Computed values

- Cd2ZnSe3 (Cmc21), on the lattice of Cd2ZnS3: DD-RSH-CAM calculated min. direct gap 2.770 eV [observed: unstrained Cd2ZnSe3 (alloy, P63mc): band gap = 1.99 eV (295 K, photoluminescence)]
- rhombohedral GaAl4AsSb4 (R3m, rhombohedral), -1.5% biaxial strain parallel to (0001): HSE06 hybrid DFT calculated min. direct gap 0.532 eV, strain energy 5.116 meV/atom, mean in-plane stress σ∥ (positive = tensile) -1.997 GPa
- rhombohedral MgAl2Se4 (R-3m, rhombohedral), fixed MgAl2S4 cell: DFT-LDA calculated min. direct gap 1.768 eV
- trigonal LaInCN2O2 (P3m1, trigonal): HSE06 hybrid DFT calculated min. direct gap 3.801 eV
- rock-salt aluminum nitride, -1% biaxial strain parallel to (110): DFT (PBEsol) calculated min. direct gap 5.790 eV [observed: AlN (F-43m): smallest direct gap = 5.93 eV (film, spectroscopic ellipsometry)]
- InGaB3N5 (Cm): DFT (PBEsol) calculated min. direct gap 2.209 eV
- InAl3P2Sb2 (Cmm2): DFT (PBEsol) calculated min. direct gap 0.516 eV
- monoclinic Al3Sb2As (Cm, monoclinic): HSE06 hybrid DFT calculated min. direct gap 1.235 eV, hole eff. mass (directional harmonic avg.) 0.228 m₀
- Mg2C3 (Pnnm), +4.5% shear strain between [001] and [010]: HISS calculated min. direct gap 3.882 eV
- cubic Ca4Po3Te (Pm-3m, cubic), +3.6% biaxial strain parallel to (001): HSE06 hybrid DFT calculated min. direct gap 2.288 eV
- trigonal Zr3SSe5 (P3m1, trigonal), fixed Sn3SSe5 cell: HSE06+D3(BJ) calculated min. direct gap 1.702 eV
- Ba3In2O5Se (P4/mmm): B1WC calculated min. direct gap 1.351 eV
- wakefieldite (yttrium orthovanadate), at a pressure of 1.5 GPa: DD-r2SCANH calculated min. direct gap 5.342 eV [observed: YVO4 (I41/amd) at ambient pressure: band gap = 3.5 eV]
- triclinic CuAgZnSiSTe3 (P1, triclinic), +0.8% biaxial strain parallel to (001): HSE06 hybrid DFT calculated min. direct gap 1.120 eV, strain energy 0.651 meV/atom, mean in-plane stress σ∥ (positive = tensile) 0.491 GPa
- monoclinic Cu2SbPS8 (C2, monoclinic): DD-r2SCANH calculated min. direct gap 1.907 eV
- Ruddlesden-Popper strontium orthotitanate (I4/mmm, tetragonal), +0.5% biaxial strain parallel to (110): HSE06 hybrid DFT calculated min. direct gap 3.738 eV, strain energy 0.461 meV/atom, mean in-plane stress σ∥ (positive = tensile) 1.396 GPa
- orthorhombic K4SiGeP4 (I222, orthorhombic), +1% axial strain in the [001] direction: HSE06 hybrid DFT calculated min. direct gap 2.284 eV
- CdMgSeTe (I212121): HSE06 hybrid DFT calculated min. direct gap 2.143 eV
- LiCa2NSe (P4/mmm): DFT (PBEsol) calculated min. direct gap 0.757 eV
- trigonal Cs3BrI2 (P-3m1, trigonal): BLYP calculated min. direct gap 3.764 eV
- tetragonal SrCaTe2 (P4/mmm, tetragonal): HSE06 hybrid DFT calculated min. direct gap 2.423 eV
- rhombohedral ZnIn2TiO6 (R3, rhombohedral), -1.5% axial strain in the [0001] direction: HSE06 hybrid DFT calculated min. direct gap 4.220 eV
- monoclinic SrTa2S5O (Cm, monoclinic): HSE06 hybrid DFT calculated min. direct gap 2.139 eV
- perovskite KMgF3 (Pm-3m), +3.38% shear strain between [001] and [110]: HSEsol calculated min. direct gap 9.787 eV, strain energy 2.216 meV/atom, shearing stress 1.696 GPa
- trigonal Ba3SrTa2O9 (P-3m1, trigonal): MS2 calculated min. direct gap 3.736 eV
- orthorhombic IrGaS (Pmn21, orthorhombic): DD-RSH-CAM calculated min. direct gap 1.352 eV
- tetragonal SiGe7 (P-4m2, tetragonal), -3% strain along [110], no Poisson relaxation: HISS calculated min. direct gap 1.253 eV, strain energy 9.355 meV/atom, axial stress under uniaxial loading (tensile positive) -4.587 GPa
- Pb2Ge2STe3 (R3m), +3.6% biaxial strain in the (0001) plane, other dimensions held: RS-DDH calculated min. direct gap 1.205 eV
- tetragonal B2NP (P-4m2, tetragonal): DFT (PBEsol) calculated min. direct gap 0.281 eV
- orthorhombic CdZn2Se3 (Imm2, orthorhombic), at a pressure of 4 GPa: LDA (VWN) calculated min. direct gap 0.848 eV
- SrInClBr2 (P21/m), +2.4% biaxial strain in the (001) plane, other dimensions held: r2SCAN meta-GGA calculated min. direct gap 3.417 eV
- Bi2SnO5 (Cmc21): AM05 calculated min. direct gap 1.885 eV